Calculated properties

According to PBEsol, Al₃B₂As₅ (R3m, no. 160) (-2.4% biaxial strain in the (10-10) plane) (remark: without LO-TO splitting) has a highest phonon wavenumber at q = 0 (without LO–TO splitting) of 680 cm⁻¹.
According to PBEsol, anti-Ruddlesden-Popper Sr₄Sb₂O (remark: without LO-TO splitting) has a highest phonon wavenumber at q = 0 (without LO–TO splitting) of 296 cm⁻¹.
At the PBEsol level, MgWPd₆ (P4/mmm, no. 123) (remark: without LO-TO splitting) shows a highest phonon wavenumber at q = 0 (without LO–TO splitting) of 262 cm⁻¹.
At the rVV10 level, ZrSHCl (R3m, no. 160) (+2.4% uniaxial strain along [1-100], other dimensions held) (remark: without LO-TO splitting) shows a highest phonon wavenumber at q = 0 (without LO–TO splitting) of 1265 cm⁻¹.
At the PET-OMat-S (machine-learned potential) level, Al₃P₂As (I4̄m2, no. 119) (+1% biaxial strain in the (001) plane) (remark: without LO-TO splitting) shows a highest phonon wavenumber at q = 0 (without LO–TO splitting) of 425 cm⁻¹.
According to PET-OMat-S (machine-learned potential), TaWMo₄ (Cmmm, no. 65) (-3% biaxial strain in the (010) plane, other dimensions held) (remark: without LO-TO splitting) has a highest phonon wavenumber at q = 0 (without LO–TO splitting) of 290 cm⁻¹.
At the PBEsol+D3 level, CsHgF (P4/nmm) (remark: without LO-TO splitting) shows a highest phonon wavenumber at q = 0 (without LO–TO splitting) of 192 cm⁻¹.
According to HSE06, Cr₅Ta (P6/mmm, no. 191) (remark: without LO-TO splitting) has a highest phonon wavenumber at q = 0 (without LO–TO splitting) of 407 cm⁻¹.
At the PBEsol level, CrCu₂Pd (P4/mmm, no. 123) (on the lattice of CrPt2Pd) (remark: without LO-TO splitting) shows a highest phonon wavenumber at q = 0 (without LO–TO splitting) of 203 cm⁻¹.
According to PBEsol, Hf₂Sn (I4/mcm, no. 140) (remark: without LO-TO splitting) has a highest phonon wavenumber at q = 0 (without LO–TO splitting) of 256 cm⁻¹.
According to PBEsol, AlNb₂C₂ (Immm, no. 71) (on the lattice of ZrNb2C2) (remark: without LO-TO splitting) has a highest phonon wavenumber at q = 0 (without LO–TO splitting) of 573 cm⁻¹.
At the PET-MAD-S 1.6 (machine-learned potential) level, Y₂ScGaN₄ (Pmmm, no. 47) (remark: without LO-TO splitting) shows a highest phonon wavenumber at q = 0 (without LO–TO splitting) of 642 cm⁻¹.
According to PET-OMat-S (machine-learned potential), Pd5Sn (C2/m) (+3% biaxial strain in the (010) plane, other dimensions held) (remark: without LO-TO splitting) has a highest phonon wavenumber at q = 0 (without LO–TO splitting) of 168 cm⁻¹.
When Si3N4 (P63/m) is measured, the highest zone-centre phonon is 1045 cm⁻¹ (beta, ceramic, 300 K, micro-Raman). At the PBEsol level, β-silicon nitride (remark: without LO-TO splitting) shows a highest phonon wavenumber at q = 0 (without LO–TO splitting) of 1041 cm⁻¹.
At the HISS level, Heusler ZrRu₂Sn (+1% biaxial strain in the (001) plane, other dimensions held) (remark: without LO-TO splitting) shows a highest phonon wavenumber at q = 0 (without LO–TO splitting) of 231 cm⁻¹.
According to MACE-MPA-0 (machine-learned potential), In2Ga2S5Se (C2) (-3% uniaxial strain along [100]) (remark: without LO-TO splitting) has a highest phonon wavenumber at q = 0 (without LO–TO splitting) of 325 cm⁻¹.
According to PBEsol, Lu₂YAlO₆ (R3̄, no. 148) (remark: without LO-TO splitting) has a highest phonon wavenumber at q = 0 (without LO–TO splitting) of 654 cm⁻¹.
At the r2SCAN level, AlBN₂ (P4̄m2, no. 115) (at 2.5 GPa) (remark: without LO-TO splitting) shows a highest phonon wavenumber at q = 0 (without LO–TO splitting) of 960 cm⁻¹.
According to MACE-MPA-0 (machine-learned potential), LaAuInGe₂ (I4̄m2, no. 119) (remark: without LO-TO splitting) has a highest phonon wavenumber at q = 0 (without LO–TO splitting) of 204 cm⁻¹.
According to PET-OMat-S (machine-learned potential), Heusler Co₂MnSn (remark: without LO-TO splitting) has a highest phonon wavenumber at q = 0 (without LO–TO splitting) of 241 cm⁻¹.
In experiments on unstrained FeNbO4 (monoclinic, ordered wolframite type, P2/c), the highest zone-centre phonon is 818 cm⁻¹ (powder, Raman). According to SevenNet-0 (machine-learned potential), FeNbO4 (Pnc2) (on the lattice of ScNbO4) (remark: without LO-TO splitting) has a highest phonon wavenumber at q = 0 (without LO–TO splitting) of 782 cm⁻¹.
At the HSE06 level, LaFe₂Si₂ (I4/mmm, no. 139) (remark: without LO-TO splitting) shows a highest phonon wavenumber at q = 0 (without LO–TO splitting) of 443 cm⁻¹.
According to rVV10, AlGaSnI₆ (R3, no. 146) (+1% uniaxial strain along [1-100], other dimensions held) (remark: without LO-TO splitting) has a highest phonon wavenumber at q = 0 (without LO–TO splitting) of 347 cm⁻¹.
At the rVV10 level, mercury(II) cyanamide (P2₁/c, no. 14) (+1.2% uniaxial strain along [001]) (remark: without LO-TO splitting) shows a highest phonon wavenumber at q = 0 (without LO–TO splitting) of 2024 cm⁻¹.